| Crystal | Symmetry | Case | Functional | Result | expt. |
|---|---|---|---|---|---|
| rock-salt ScSe | Fm-3m | - | r2SCAN | atomic volume 20 Å3/atom | volume 20.09 Å³/atom (diffraction) |
| YPS4 | I-4 | on the lattice of InPS4 | HSE06@PBE | calculated energy band gap 3.2 eV | - |